crystal & space group & case & method & remark & result & experiment \\
\hline
TbLaCo₄ & F4̄3m & - & PBEsol & - & lattice constant a 7.050 angstrom & - \\
WCr₂Si₆ & C222 & - & PBEsol & - & Voigt–Reuss–Hill shear modulus 160.6 GPa; E_VRH 386.4 GPa; Poisson's ratio (Hill) 0.203; longitudinal sound speed in the polycrystalline material 7.921 km/s; isotropic aggregate VS 4.835 km/s & - \\
NbWS₃Te & P3m1 & neutral tungsten vacancy defect (Vac_W), 24 atoms per supercell & LDA & - & N(E) within ~0.4 eV of EF 0.823 states/eV per atom & - \\
PdNiGe₂(100) surface & Pmn2₁ & 3.5-Å-thick slab & PET-OMAD-S (machine-learned potential) & - & surface energy 1.3 J/m^2 & - \\
HfSSe & P-3m1 & sheet, 3 layers & LDA & - & theoretical Eg (direct) 1.381 eV & - \\
HfMoN₂ & P6̄m2 & - & PET-OMat-S (machine-learned potential) & - & frequency of the lowest Γ-point optical mode (negative values denote imaginary frequencies) 122.9 cm-1 & - \\
β-Sn3N4 & P63/m & (0001) surface, 8.7 Å film & PBE & - & avg. NN distance rNN 2.031 angstrom; distance between the top and bottom atomic planes of the slab 7.706 angstrom; minimum nearest-neighbour distance 1.973 angstrom & - \\
ScAlPAs & Pmn21 & neutral As-on-Al antisite, 32-atom cell, from the pure elements & PBEsol & - & defect formation enthalpy ΔHf 1.3 eV & - \\
Zr₂TiSnN₄Cl₄ & Fmm2 & isolated sheet, N = 2 layers & PBE+D3(BJ) & - & ionization energy 6.6 eV & - \\
AgCd₂CCl & Pm & substitutional nickel on the silver site (Ni_Ag), substituted fraction x = 1/6 & r²SCAN+rVV10 & - & total spin magnetic moment of the cell 1 Bohr magnetons; max. atomic spin moment ms 0.796 Bohr magnetons & - \\
silicon nitride (Si₃N₄) & - & (0001)-cut slab, ca. 7 Å thick, outermost nitrogen exchanged for phosphorus & HSE06@PBE & - & theoretical band-gap energy 2.8 eV & - \\
Sn6C5Ge & P3m1 & Al substituting for Sn (site 2 of 6), 1 in 18 & r2SCAN & - & N(E) within ~0.4 eV of EF 0.071 states/eV per atom & - \\
α-tin selenide & - & isolated sheet, N = 3 layers & rev-vdW-DF2 & - & conduction band minimum below the vacuum level 3.8 eV & SnSe (orthorhombic (GeS-type, Pnma)): electron affinity = 4.03 eV ((100) face, photoemission plus optical absorption) \\
ordered Ta₀.₂₅Nb₀.₇₅N(112̄0) surface & P6̄m2 & 7.4-Å-thick slab & r2SCAN & - & E_vac − EF 4.0 eV & - \\
IrNi₂Au(110) surface & Pmmm & 6.5-Å-thick slab & PBE & - & surface energy 1.6 J/m^2 & - \\
ordered PdGe₀.₅Si₀.₅ & Pmn2₁ & - & PET-MAD-S 1.6 (machine-learned potential) & - & average volume per atom 15 A^3/atom & - \\
YAlN2 & R-3m & Zn substituting for Y, 1 in 7 & PBEsol & - & substitution energy E_sub 4.0 eV & - \\
ordered In₀.₂Al₀.₈P & Cm & - & PBE & - & lattice constant a 6.848 angstrom; lattice constant b 3.954 angstrom; lattice parameter c 16.33 angstrom & - \\
rhombohedral graphite (carbon) & R3̄m & isolated sheet, N = 3 layers & vdW-DF-C09 & - & cleavage energy 1.0 J/m^2 & - \\
BiSbSeTe2 & - & neutral Te vacancy (next to 2 Bi and 1 Sb) in a sheet, 20-atom cell, from the pure elements & PW91 & doubtful: it includes the strain energy of another functional's geometry & defect formation enthalpy ΔHf 1.3 eV & - \\
HfSn₃O₈ & Pmmm & substitutional gallium on the tin site (Ga_Sn) (site 2 of 3), substituted fraction x = 1/6 & r2SCAN & - & theoretical maximum gap around the Fermi energy 2.386 eV; theoretical energy gap between occupied and unoccupied states 0.000 eV & - \\
ordered Mg₀.₅Zn₀.₅O & P3m1 & substitutional gallium on the zinc site (Ga_Zn) (site 1 of 2), substituted fraction x = 1/8 & PBE & - & substitution energy E_sub 0.1 eV & - \\
ordered NbS₁.₅Se₀.₅ & P3m1 & neutral sulfur vacancy defect (Vac_S) (site 1 of 3), 24 atoms per supercell & PBE+D3(BJ) & doubtful & N(E) within ~0.4 eV of EF 0.561 states/eV per atom & - \\
K2TaNbO6 & Amm2 & neutral O interstitial, 30-atom cell, from the pure elements & PBEsol & - & defect formation enthalpy ΔHf 1.6 eV & - \\
Bi₃SbS₆ & - & isolated sheet & PBEsol+D3(BJ) & doubtful & ionization energy 6.4 eV & - \\
ordered Cd₀.₂₅Zn₀.₇₅S₀.₅Se₀.₅ & Cmm2 & neutral sulfur vacancy defect (Vac_S), 32-atom host supercell, chemical potentials taken from the elemental phases & MACE-MPA-0 (machine-learned potential) & - & defect formation enthalpy ΔHf 3.1 eV & - \\
Hf₃Ge₂ & P4/mbm & substitutional niobium on the hafnium site (Nb_Hf) (4-fold site), substituted fraction x = 1/18 & PBE & - & lattice constant a 7.125 angstrom; lattice parameter c 3.709 angstrom; average bond length at the dopant site (4 nearest neighbors) 2.782 angstrom; relative change in volume per atom -0.655 % & - \\
lead iodide (PbI₂) & Cmce & isolated sheet, N = 3 layers & HSE06@PBE & - & theoretical Eg (direct) 3.038 eV & PbI2 (R-3m): band gap = 2.8 eV (film, 2 layers, scanning tunnelling spectroscopy) \\
zinc blende aluminum nitride(110) surface & - & 12.4-Å-thick slab & HSE06 & - & theoretical Eg (direct) 4.289 eV & AlN (F-43m): smallest direct gap = 5.93 eV (film, spectroscopic ellipsometry) \\
Ni2Cu3 & Immm & (001) surface, 18.6 Å film & optB88-vdW & - & E_vac − EF 5.0 eV & - \\
zircon-type ZrSiO₄(110) surface & - & 9.4-Å-thick slab & PBE0@PBE & - & conduction band minimum below the vacuum level 2.3 eV & - \\
Ga₄Al₂N₅P & P3m1 & neutral aluminum vacancy defect (Vac_Al) (next to 1 N), 36-atom host supercell, chemical potentials taken from the elemental phases & r2SCAN & - & defect formation enthalpy ΔHf 0.6 eV & - \\